PBE gives rock salt niobium monocarbide in No. 225 a V/N of 11.3 Å^3/atom. When it is measured, the volume is 11.16 Å³/atom (diffraction). SevenNet-l3i5 (machine-learned potential) predicts that Ag in Fm-3m (-0.75% biaxial strain in the (001) plane) has a V/N of 18.0 Å^3/atom. Experimentally, unstrained Ag (Fm-3m) has a volume of 17.05 Å³/atom (293 K, diffraction). PBEsol predicts that the iridium nitride Ir<sub>2</sub>N in No. 225 has a V/N of 12.4 Å^3/atom. PET-OMAD-S (machine-learned potential) gives ilmenite-type MgGeO3 in R-3 a V/N of 9.8 Å^3/atom. As measured, MgGeO3 (R-3) has a volume of 9.67 Å³/atom (diffraction). MACE-MPA-0 (machine-learned potential) predicts that the Ti-Mo compound TiMo in No. 221 has a V/N of 15.9 Å^3/atom. WC predicts that potassium tetrabromopalladate(II) in No. 123 (+3% uniaxial strain along [001]) has a V/N of 34.1 Å^3/atom. Measurements on unstrained K2PdBr4 (P4/mmm) find a volume of 33.79 Å³/atom (diffraction). r2SCAN gives rock salt scandium monoselenide a V/N of 20.4 Å^3/atom. As measured, it has a volume of 20.09 Å³/atom (diffraction). LDA predicts that rhombohedral sodium azide has a V/N of 13.4 Å^3/atom. LDA gives Sr<sub>2</sub>ClF<sub>3</sub> in No. 224 a V/N of 18.5 Å^3/atom. r2SCAN predicts that rock-salt ScN in Fm-3m has a V/N of 11.5 Å^3/atom. When ScN (Fm-3m) is measured, the volume is 11.46 Å³/atom (diffraction). r2SCAN predicts that face-centered cubic iridium (at 7.5 GPa) has a V/N of 13.9 Å^3/atom. Measurements on Ir (Fm-3m) at ambient pressure find a volume of 14.15 Å³/atom (diffraction). PBE predicts that alpha-tungsten carbide (+1.2% uniaxial strain along [0001]) has a V/N of 10.6 Å^3/atom. Measurements on unstrained WC (P-6m2) find a volume of 10.38 Å³/atom (diffraction). PBEsol predicts that the Ca-Ba compound CaBa<sub>3</sub> in No. 221 has a V/N of 54.2 Å^3/atom. SevenNet-0 (machine-learned potential) gives fluorite-type LaH2 in Fm-3m (+1% biaxial strain in the (001) plane) a V/N of 15.1 Å^3/atom. Experimentally, unstrained LaH2 (Fm-3m) has a volume of 15.09 Å³/atom (diffraction). PBE gives BAlPSb in P3m1 a V/N of 19.8 Å^3/atom. PBEsol predicts that B1 sodium chloride has a V/N of 22.1 Å^3/atom. As measured, NaCl (Fm-3m) has a volume of 22.43 Å³/atom (298 K, diffraction).